Simulation summary

DFT (PBEsol) predicts that Ge$_2$BiSbS$_5$ (space group Cm) has an average volume per atom of 23.1 A^3/atom.
DFT (PBE) gives ordered Hf$_{0.75}$Zr$_{0.25}$GeSi (space group C222) a DOS near E$_F$ (about ±0.4 eV) of 0.312 states/eV per atom.
DFT (PBEsol) predicts that ordered Mg$_{0.8}$Zn$_{0.2}$O(010) surface (space group Immm) (8.4 Å film) has an E$_{vac}$ − E$_{CBM}$ of 2.20 eV.
r2SCAN meta-GGA gives K$_3$B$_2$Nb$_3$O$_{12}$ (space group P31m) a unit-cell parameter a of 8.807 angstrom and a c lattice constant of 3.947 angstrom. Experiment gives it a = 8.753, c = 3.966 Å (diffraction).
MACE-MPA-0 (machine-learned potential) predicts that InBP$_2$(11$\bar{2}$0) surface (space group P3m1) (7.2 Å film) has a surface energy σ of 0.01 J/m2.
DFT (PBE) gives wolframite-type MoMnO$_4$(001) surface (space group P2/c) (9.9 Å film) (remark: not the ground state) an E$_{vac}$ − E$_{CBM}$ of 4.77 eV.
DFT (PBE) predicts that chalcopyrite InAgSe$_2$ has a ρ$_{calc}$ of 5.458 g/cc, a ⟨d$_{NN}$⟩ of 2.653 angstrom, a unit-cell parameter a of 6.194 angstrom, a c lattice constant of 12.07 angstrom and an average distance from In to its 4 nearest neighbors of 2.646 angstrom. When InAgSe2 (I-42d) is measured, the density is 5.81 g/cm³ (chalcopyrite, X-ray) and a = 6.102, c = 11.69 Å (chalcopyrite, 298 K).
r2SCAN meta-GGA predicts that Ge substituting for In in In2AuSb3 (space group Cm) (1 in 10) has a DOS near E$_F$ (about ±0.4 eV) of 0.439 states/eV per atom.
PW91 gives AuCu3-type Sn$_3$La(111) surface (10.9 Å film) (remark: doubtful: it includes the strain energy of another functional's geometry) a surface energy σ of 0.46 J/m2.
DFT (PBE) predicts that ordered PbZr$_{0.5}$Ti$_{0.5}$O$_3$ (space group Amm2) has a lowest optical phonon frequency at Γ (imaginary shown as negative) of 45.34 1/cm, a mean clamped-ion dielectric constant of 6.049 and a directionally averaged long-wavelength refractive index of 2.459. In the lab, PbZr0.5Ti0.5O3 (alloy, P4mm) shows a refractive index of 2.54 (film, ellipsometry at 633 nm). In the lab, PbZr0.5Ti0.5O3 (perovskite, P4mm) shows an electronic permittivity of 5.64 (film, spectroscopic ellipsometry).
LDA (VWN) gives W$_2$MoTa$_2$HfC$_6$ (space group Pm) (remark: doubtful: it includes the strain energy of another functional's geometry) a mixing enthalpy with respect to Pm HfTa$_2$Mo$_3$C$_6$ and Pm HfTa$_2$W$_3$C$_6$ of 0.324 meV per atom.
DFT (PBE) gives the (110) surface of TiSiO4 (space group I41md) (4.4 Å film) an ionization energy of 8.03 eV.